1. MnZrO3 in R3c, no. 161: r²SCANh mean atomic volume 12 Å3/atom
2. Cs3SbTe4 in I-43m, no. 217, (110)-oriented surface: r²SCAN+rVV10 E_vac − E_VBM 3.6 eV
3. LaMn2P4 in I4/mmm, no. 139: r2SCAN meta-GGA largest site-resolved magnetic moment 1.81 μ_B, net magnetization 0.33 T, modulus of the electron spin polarization P(E_F) 14 %, min(E_non-FM) − E_FM 24 meV per magnetic atom
4. Rb2Cu3SbF11 in Cm: r²SCAN+U formation energy -2.3 eV/atom
5. W3CrPt8 in Pmmm, no. 47: r2SCAN meta-GGA formation energy -0.3 eV/atom
6. SnMoSe5 in C2, no. 5: r²SCAN+rVV10 calculated lowest direct bandgap 0.99 eV
7. SbSe2 in C2/m, no. 12: r²SCAN+rVV10 calculated band-gap energy 0.8 eV
8. LiCo2O4 in C2/c, no. 15, double counting: fixed, bands: pbesol, kelvin: 600: PBEsol+DMFT at 600 K with a fixed double counting, paramagnetic PM-state E_gap (DMFT) 0.0 eV, m*/m_band (DMFT) 1.72, Sommerfeld coefficient γ per formula unit from DMFT 38.7 mJ/(mol K²), largest long-lived local moment along one axis in paramagnetic DMFT 0.53 μ_B, largest equal-time local moment ⟨m_z²⟩^(1/2) from dynamical mean-field theory (DMFT) 1.39 μ_B
9. MgBe3O4 in Pmn21: HSE06 hybrid DFT mean atomic volume 8 Å3/atom
10. SbAsTe2Se in R3m, no. 160: r2SCAN meta-GGA electronic dielectric permittivity ε_el (r2SCAN meta-GGA) 32.86
11. Cr3N2 in I4/mmm, no. 139, (110)-oriented surface: r²SCAN+rVV10 surface energy per unit area 2.0 J/m^2
12. Zn2CrS4 in C2/m, no. 12: r²SCAN+rVV10 mean atomic volume 20 Å3/atom
13. InGaS3 in P61: r²SCAN+rVV10 mean atomic volume 23 Å3/atom
14. SrYAlTiO6 in P42/n: r2SCAN meta-GGA magnetic moment 0.0 μB per atom
15. LaMn3Cr4O12 in Im-3: r2SCAN meta-GGA formation energy -2.5 eV/atom
16. LaTh3Co8 in P-4m2, no. 115, (101)-oriented surface: r2SCAN meta-GGA surface energy per unit area 1.6 J/m^2
17. MgZr2CN2 in P-3m1, no. 164: HSE06 hybrid DFT calculated band-gap energy 0.0 eV
18. In2Se3 in Cc, no spin: r²SCAN+rVV10 mean atomic volume 29 Å3/atom [expt.: In2Se3 (R-3m): volume 27.85 Å³/atom (diffraction)]
19. Pt3RhO5 in P-3m1, no. 164: r2SCAN meta-GGA crystallographic density D_x 11.56 g/cm³, formation energy with respect to competing phases 130 meV/atom, E_coh per atom 4.60 eV/atom, N(E_F) 0.29 per eV per atom
20. LaRuF7 in Cmmm, no. 65: r²SCAN+rVV10 (remark: the magnetic order is undecided) magnetic moment 0.0 μB per atom
21. Ni3AgAs3 in P21/m, no. 11: r²SCAN+rVV10 magnetic moment 0.0 μB per atom
22. K6Be4O(CO3)6 in R-3, no. 148: r2SCAN meta-GGA bulk modulus K 31 GPa
23. Ni6FeO7 in Amm2, no. 38: r²SCAN+U mean atomic volume 9 Å3/atom
24. VAsO4 in P21/c, no. 14: r²SCAN+U calculated lowest direct bandgap 1.34 eV, bandgap calculated with spin–orbit coupling (SOC) 1.34 eV
25. Gd2CrNiSi4 in Pmmn, no. 59, (012)-oriented surface: r2SCAN meta-GGA workfunction 3.0 eV
26. LiYCo2Al2 in Imm2: r2SCAN meta-GGA crystallographic density D_x 4.64 g/cm³, formation energy with respect to competing phases 131 meV/atom, E_coh per atom 3.96 eV/atom, N(E_F) 0.49 per eV per atom
27. bismuth oxide in P3, no. 143, spin-unpolarized: r2SCAN meta-GGA formation energy -1.0 eV/atom [expt.: Bi2O3 (P21/c): formation enthalpy -577 kJ/mol, or -1.196 eV/atom (298 K)]
28. Ti6Ge in Cmcm, no. 63: r2SCAN meta-GGA largest site-resolved magnetic moment 0.63 μ_B, net magnetization 0.01 T, modulus of the electron spin polarization P(E_F) 10 %
29. SnS3 in P2/c, no. 13: a learned potential, on a structure that the potential relaxed and DFT didn't MLIP-relaxed volume (no DFT relaxation) 22.60 Å3/atom, MLFF formation energy E_form of the MLFF-optimised structure without DFT re-optimisation -0.330 eV/atom, energy relative to competing phases from a machine-learning potential, on a geometry optimized with the potential but not with DFT 60 meV/atom
30. Mg8VO9 in I4/mmm, no. 139: r2SCAN meta-GGA bulk modulus K 170 GPa
31. VPdSb2 in P-3m1, no. 164: r²SCAN+rVV10 magnetic moment 0.0 μB per atom
32. NbCoAs in Pnma: r2SCAN meta-GGA formation energy -0.5 eV/atom